DFT results

3R-MoSe2, with -0.75% equibiaxial strain applied parallel to (0001)
functional: PBE+D3(BJ)
length of lattice vector a: 3.259 Å
c lattice constant: 19.08 Å
experimental value: unstrained MoSe2 (3-layer polytype, R3m): a = 3.292, c = 19.392 Å (powder)

orthorhombic PdSeS in #29, phosphorus dopant on a sulfur site (PS), 25% P-doped
functional: rev-vdW-DF2
length of lattice vector a: 6.075 Å
b lattice parameter: 6.042 Å
c lattice constant: 6.061 Å
⟨d⟩ from the doped site to its 3 NNs: 2.378 Å
atomic volume change ΔΩ/Ω_0: -8.257 %

TiGeSi in P2
functional: DFT (PBE)
length of lattice vector a: 4.931 Å
b lattice parameter: 8.465 Å
c lattice constant: 5.002 Å
conventional unit-cell parameter β: 119.5 degrees

IrCoSi2 in P21
functional: DFT (PBE)
length of lattice vector a: 4.598 Å
b lattice parameter: 4.631 Å
c lattice constant: 4.624 Å
calculated density: 10.37 g cm⁻³
mean NN distance: 2.373 Å
conventional unit-cell parameter β: 90.09 degrees

Sc2GeSiO7 in Cm
functional: r2SCAN meta-GGA
length of lattice vector a: 6.535 Å
b lattice parameter: 8.623 Å
c lattice constant: 4.816 Å
calculated density: 3.794 g cm⁻³
mean NN distance: 1.749 Å
conventional unit-cell parameter β: 102.6 degrees

L21 MnCo2Si
functional: DFT-LDA
length of lattice vector a: 5.513 Å
experimental value: a = 5.65 Å (polycrystal, X-ray diffraction)

tetragonal Y2ScInN4 in #119
functional: DFT (PBE)
length of lattice vector a: 4.793 Å
c lattice constant: 9.464 Å

LuIn2GaO6 in R3, F substituting for O (site 1 of 2), 1 in 24
functional: DFT (PBE)
length of lattice vector a: 5.490 Å
c lattice constant: 14.66 Å
⟨d⟩ from the doped site to its 4 NNs: 2.350 Å
atomic volume change ΔΩ/Ω_0: 1.548 %